DFT results

Calculations on B2 RuAl [Pm-3m] with SevenNet-l3i5 (machine-learned potential) (remark: without LO-TO splitting) yield a highest-frequency Γ mode without LO–TO splitting of 237 1/cm.

With r2SCAN, we obtain for NiAs-type PtSb [P6$_3$/mmc] ((0001) biaxial strain, ε = +2%) a volume of 21 Å³ per atom. In the lab, unstrained PtSb (P63/mmc) shows a volume of 20.20 Å³/atom (diffraction).

With PBEsol, we obtain for GePt$_2$Si [Pmc2$_1$] ((001) biaxial strain, ε = -1%) a calculated bandgap of 0.0 eV.

Calculations on LiH$_2$AlCO$_5$ [Imma] with PBE+D3(BJ) (remark: doubtful) yield a harmonic average of the effective mass of holes over crystal directions of 3.616 mₑ.

With r2SCAN, we obtain for CoGa$_8$Y$_2$ [P4/mmm] (under uniaxial strain of -1% in the [001] direction) a volume of 18 Å³ per atom.

Calculations on CGa$_2$LuNi$_2$ [I4/mmm] with PW91 (remark: doubtful: it includes the strain energy of another functional's geometry) yield a heat of formation of -0.2 eV atom⁻¹.

Calculations on GePd$_2$Sn [Pmn2$_1$] ([100] axis strained by -3%, remaining dimensions unchanged) with r2SCAN yield a calculated bandgap of 0.0 eV.

With PET-MAD-S 1.6 (machine-learned potential), we obtain for AlGaZn [P4mm] (remark: doubtful: it relaxed to a cell whose proportions differ from the given one's by over 8%) an elastic stiffness constant C$_{44}$ of 16.59 GPa, a VRH Poisson's ratio of 0.375, a v$_L$ (polycrystal) of 4.150 km/s, a polycrystalline shear wave velocity of 1.856 km/s and a θ$_D$ from the mean sound velocity of 242.4 K.

Calculations on HfO$_9$Sn$_2$Sr$_3$ [P4/mmm] with PBEsol yield a CBM effective mass of 0.27 mₑ.

Calculations on Mg3ZnO4 [Pm-3m] (+2% biaxial strain in the (001) plane, other dimensions held) with rigid-ion Morse (force field) yield a softest optical mode frequency at q = 0 (negative if unstable) of 159.4 1/cm.

With PBEsol, we obtain for CGaGeTa [R3m] (constrained to the GaVCGe lattice) an average DOS within approximately ±0.2 eV of the Fermi level of 0.546 states/eV per atom and a Fermi-surface average of v$_F$ of 4.471 10⁵ m/s.

With r2SCAN, we obtain for C-type yttria ((001) biaxial strain, ε = +2.4%) an average of the two in-plane principal stresses (tension taken as positive) of 4.967 GPa.

With WC, we obtain for PbFCl-type BrFSr (sheared by +5.4% between the [001] and [110] axes) a harmonic average of the effective mass of holes over crystal directions of 1.224 mₑ.

Calculations on MnFe2Pt [Pmm2] (-1.5% uniaxial strain along [010]) with revTPSS yield an average DOS within approximately ±0.2 eV of the Fermi level of 0.770 states/eV per atom, a spin polarization near E$_F$ of -31.91 % and a largest local magnetic moment (spin contribution) of 3.403 Bohr magnetons.

With r2SCAN, we obtain for CrMoN$_4$W$_2$ [P3m1] an average DOS within approximately ±0.4 eV of the Fermi level of 0.497 states/eV per atom.

Calculations on zinc telluride with PBE (remark: doubtful) yield an average high-frequency dielectric constant of 9.073. In experiments on it, the electronic permittivity is 7.28 (300 K).

Calculations on a nanosheet of CuMnSSe with r2SCAN (remark: not the ground state) yield an average DOS within approximately ±0.2 eV of the Fermi level of 0.515 states/eV per atom, a spin polarization near E$_F$ of 100 % and a largest local magnetic moment (spin contribution) of 3.661 Bohr magnetons.

Calculations on Ge$_3$Pt$_4$Si [Pm] with PET-OMat-S (machine-learned potential) yield a heat of formation of -0.5 eV atom⁻¹.

Calculations on CdO$_8$W$_2$Zn [P2] (under uniaxial strain of -1.5% in the [010] direction) with LDA yield a lattice parameter a of 4.814 Å, a lattice constant b of 5.682 Å, a unit-cell parameter c of 4.987 Å, a density of 8.200 g/cc, an average distance from each atom to its closest neighbor of 1.886 Å and a shortest Zn–neighbor distance in the first coordination shell of 2.034 Å.

Calculations on KO$_6$Sn$_2$Y [P4/mmm] with HSE06@PBE yield a calculated minimum direct band gap of 3.958 eV.

With TPSS, we obtain for MoWP2I2 [P-6m2] an average DOS within approximately ±0.2 eV of the Fermi level of 0.689 states/eV per atom.

With MACE-MPA-0 (machine-learned potential), we obtain for Ba$_8$Bi$_4$H$_2$O [I4/mmm] a bulk modulus B of 27 GPa.

Calculations on O$_4$TaV [Pnc2] with PBEsol yield an average DOS within approximately ±0.4 eV of the Fermi level of 0.404 states/eV per atom and a spin polarization near E$_F$ of 98.37 %.

With PBE0, we obtain for Al$_2$O$_6$PbSn [I-42m] a calculated bandgap of 2.2 eV.